Computed values

Experiment gives unstrained CoAs2 (safflorite, orthorhombic, Pnnm) a density of 7.2 g/cm³ (mineral, specific gravity). At the PBE level, CoAs2 [Pnnm] (-1% uniaxial strain along [100]) shows a cell length a of 5.068 Å, a b-axis length of 5.912 Å, a c-axis length of 3.142 Å, a ρ of 7.366 g/cm^3, an average nearest-neighbor distance of 2.352 Å and a smallest first-neighbour distance of cobalt of 2.352 Å. At the LDA level, ThCu2 [P6/mmm] shows a formation enthalpy of -0.2 eV atom⁻¹. According to PBEsol, half-Heusler HfNiSi (+1.5% isotropic strain within the (001) plane) (remark: doubtful) has an average electron effective mass of 0.68 m_e. Experimentally, MgH2 (rutile, P42/mnm) has a formation enthalpy of -75.3 kJ/mol. At the PET-OMAD-S (machine-learned potential) level, MgH2 [Pa-3] shows a formation enthalpy of -0.2 eV atom⁻¹. According to PET-MAD-S 1.6 (machine-learned potential), tetragonal Al1 As2 In2 Sb1 [#119] has a C$_{44}$ of 36.26 GPa, a ν$_{H}$ of 0.290, an empirically predicted hardness H$_{V}$ of 4.164 GPa, a longitudinal sound velocity v$_{l}$ (polycrystalline) of 4.253 km/s, an isotropic aggregate V$_{S}$ of 2.314 km/s and a Debye temperature from elastic wave velocities of 251.9 K. Measurements on CsPbF3 (Pm-3m) find a volume of 22.12 Å³/atom (diffraction). At the PET-MAD-S 1.6 (machine-learned potential) level, cubic CsPbF3 [Pm-3m] shows an atomic volume of 23 Å3/atom. According to PBE, CsKBr2 [R-3m] (at 2 GPa) has a bulk modulus B of 21 GPa. According to r²SCAN, cubic Al3 N4 Ti1 [#215] has a calculated VBM–CBM gap of 0.0 eV. At the PBE level, orthorhombic Ga1 In4 P2 Sb3 [#44] shows an atomic volume of 31 Å3/atom. At the r²SCAN level, hexagonal B2 Co3 Zr1 [#191] ([11$\bar{2}$0] axis strained by +2%, remaining dimensions unchanged) shows a DOS within ~0.2 eV of E$_{F}$ of 0.508 states/eV per atom, a strain energy E$_{s}$ of 5.659 meV per atom and an applied uniaxial stress (σ > 0 for tension) of 8.711 GPa. At the MACE-MPA-0 (machine-learned potential) level, monoclinic Ca1 La2 O6 Sn1 [#14] shows a lowest Γ-point phonon frequency excluding acoustic modes (imaginary reported as negative) of 73.40 cm^-1. According to PET-OMat-S (machine-learned potential), rhombohedral Ge1 Ni4 Si3 [#146] has a Hill-averaged shear modulus G$_{H}$ of 34.87 GPa, a Young's modulus (Voigt–Reuss–Hill average) of 97.65 GPa, a C$_{11}$ of 230.8 GPa, a C$_{12}$ of 130.9 GPa, a C$_{13}$ of 136.2 GPa and a C$_{33}$ of 201.9 GPa. At the PBEsol level, HfTa2 [Fd-3m] (on the lattice of HfV2) shows an average nearest-neighbor distance of 2.698 Å and a ⟨d⟩ from the Ta site to its 6 NNs of 2.551 Å. According to GLLB-SC, Al8P7As [Cm] (+2% biaxial strain in the (010) plane) (remark: doubtful) has a reciprocal of the direction-averaged inverse hole effective mass of 0.433 m_e. At the LDA level, Ruddlesden–Popper Li$_{2}$SrTa$_{2}$O$_{7}$ [#139] (remark: doubtful: it includes the strain energy of another functional's geometry) shows a formation enthalpy of -3.1 eV atom⁻¹. At the PET-OMat-S (machine-learned potential) level, chalcopyrite copper gallium diselenide (-1.5% isotropic strain within the (001) plane) shows a strain energy E$_{s}$ of 2.419 meV per atom and a mean in-plane stress (negative in compression) of -1.148 GPa. According to PBEsol, a two-dimensional (2D) nanosheet of Br1 I1 Nb1 O1 has an electron affinity χ of 4.5 eV. At the PBE level, Hf2ZrC2N [P3m1] shows a cell length a of 3.278 Å, a c-axis length of 8.025 Å, a ρ of 10.81 g/cm^3, an average nearest-neighbor distance of 2.296 Å, a smallest first-neighbour distance of carbon of 2.273 Å and a longest C–neighbour distance in the first coordination sphere of 2.339 Å. At the HSE06@PBE level, a two-dimensional (2D) nanosheet of S1 Sb2 Se1 Te1 (isotropic in-plane strain of +1.5%) (remark: doubtful) shows an E$_{vac}$ − E$_{VBM}$ of 5.4 eV. According to PBEsol, monoclinic N2 O1 Si1 Zr1 [#9] has a Debye temperature from elastic wave velocities of 493.3 K. According to LDA, ilmenite-type MgSnO3 [R-3] has an atomic volume of 11 Å3/atom. According to rVV10, trigonal Ge1 Sb1 Sc1 Se5 Sn1 [#156] (-2% isotropic strain within the (0001) plane) (remark: doubtful: the gap is so narrow that the bands may be inverted) has a reciprocal of the direction-averaged inverse hole effective mass of 0.472 m_e. According to PBEsol, trigonal Co10 Fe3 Pt1 [#156] (-2% isotropic strain within the (0001) plane) has a total magnetic moment per atom of 1.6 μ_B/atom. At the PET-MAD-S 1.6 (machine-learned potential) level, hexagonal N6 Ta5 [#193] (+1% isotropic strain within the (0001) plane) shows a strain energy E$_{s}$ of 3.344 meV per atom and a mean in-plane stress (negative in compression) of 4.743 GPa. Measurements on unstrained Mg1 Na2 Sn1 (P63/mmc) find a volume of 27.85 Å³/atom (293 K, diffraction). According to MACE-MPA-0+D3(BJ) (machine-learned potential), hexagonal Mg1 Na2 Sn1 [#194] (-1% [0001] uniaxial strain) has an atomic volume of 26 Å3/atom. According to HSE06@PBE, trigonal Cd5 Mg1 S3 Se3 [#156] has a calculated VBM–CBM gap of 1.6 eV. At the r²SCAN level, tetragonal Al1 Na1 Si1 [#129] (remark: without LO-TO splitting) shows a highest-frequency Γ mode without LO–TO splitting of 414 cm^-1. At the PET-OMat-S (machine-learned potential) level, Na2CdSn [P63/mmc] shows a lowest Γ-point phonon frequency excluding acoustic modes (imaginary reported as negative) of 17.01 cm^-1. According to PBEsol, orthorhombic Bi2 Mo1 O6 [#64] (at a pressure of 4 GPa) has a longest Mo–neighbour distance in the first coordination sphere of 1.913 Å and a volumetric change of -3.542 %. At the PET-MAD-S 1.6 (machine-learned potential) level, monoclinic Hf1 Ir2 Ni1 Si4 [#6] (-1.6% isotropic strain within the (010) plane) shows an atomic volume of 14 Å3/atom. According to LDA, PbSi2N4 [Pm] has an average electron effective mass of 0.34 m_e. At the rev-vdW-DF2 level, trigonal Pt1 S6 Sn1 Ta1 [#156] (-3% [1$\bar{1}$00] uniaxial strain) shows an average lateral strain of 0.960 %.